DFT results

PW91 gives ruthenium niobium oxide (RuNbO<sub>4</sub>) [Cmmm, no. 65] a density of states within about 0.2 eV of the Fermi level of 0.661 states/eV per atom. PBE+D3 gives sodium tin arsenide (NaSn<sub>2</sub>As<sub>2</sub>) [R-3m, no. 166] a density of states within about 0.2 eV of the Fermi level of 0.322 states/eV per atom. PBEsol predicts that copper hafnium fluoride (CuHfF<sub>6</sub>) [P-1, no. 2] has a density of states within about 0.2 eV of the Fermi level of 0.819 states/eV per atom. PBEsol predicts that fluorite-type PtSn<sub>2</sub> (cell parameters taken from PtIn<sub>2</sub>) has a density of states within about 0.2 eV of the Fermi level of 0.331 states/eV per atom and a mean Fermi velocity of 8.792 10⁵ m/s. r²SCAN+rVV10 predicts that indium sodium oxide (InNaO) [P4/mmm, no. 123] (biaxial ε<sub>∥</sub> = +2.25%, (110) plane) has a density of states within about 0.2 eV of the Fermi level of 0.201 states/eV per atom. LAK gives Ba2LaIrO6 [Fm-3m] a density of states within about 0.2 eV of the Fermi level of 0.359 states/eV per atom, a spin polarisation near the Fermi level of -100 % and a largest spin moment on one atom of 1.262 μB. WC gives W<sub>3</sub>Re intermetallic [Immm, no. 71] a density of states within about 0.2 eV of the Fermi level of 0.651 states/eV per atom and a mean Fermi velocity of 6.160 10⁵ m/s. PBE+D4 gives CdInTeSe [P4/mmm, no. 123] ([110] axis strained by +4.5%, remaining dimensions unchanged) a density of states within about 0.2 eV of the Fermi level of 0.245 states/eV per atom, a mean Fermi velocity of 10.50 10⁵ m/s, an energy relative to the unstrained cell of 15.40 meV/atom and a uniaxial stress, positive in tension of 3.719 GPa. WC predicts that B2 FeRh [Pm-3m] has a density of states within about 0.2 eV of the Fermi level of 1.074 states/eV per atom, a mean Fermi velocity of 3.016 10⁵ m/s, a spin polarisation near the Fermi level of -77.18 % and a largest spin moment on one atom of 3.163 μB. When it is measured, the ordered moment is 3.3 μB (for Fe, neutron diffraction). SCAN gives SbO<sub>2</sub> [P4<sub>2</sub>/mnm, no. 136] a density of states within about 0.2 eV of the Fermi level of 0.301 states/eV per atom. MS2 predicts that Hf3Zr2N5 [R-3m] (at 12 GPa) has a density of states within about 0.2 eV of the Fermi level of 0.309 states/eV per atom. PBE predicts that PtNiGeSi [Pm, no. 6] has a density of states within about 0.2 eV of the Fermi level of 0.274 states/eV per atom. r2SCAN gives FeCoPtNi intermetallic [Pmm2, no. 25] (uniaxially strained by +0.8% along [010]) a density of states within about 0.2 eV of the Fermi level of 0.809 states/eV per atom, a mean Fermi velocity of 3.225 10⁵ m/s, a spin polarisation near the Fermi level of -63.19 % and a largest spin moment on one atom of 3.037 μB. r2SCAN predicts that ZrTiGe<sub>2</sub>Si<sub>2</sub> [C2, no. 5] has a density of states within about 0.2 eV of the Fermi level of 0.334 states/eV per atom. PBEsol+D3(BJ) gives Ga<sub>4</sub>S<sub>3</sub>Se<sub>3</sub> [P2/m, no. 10] (remark: doubtful) a density of states within about 0.2 eV of the Fermi level of 0.203 states/eV per atom. rev-vdW-DF2 gives CsCl-type RuZr a density of states within about 0.2 eV of the Fermi level of 0.321 states/eV per atom and a mean Fermi velocity of 6.805 10⁵ m/s.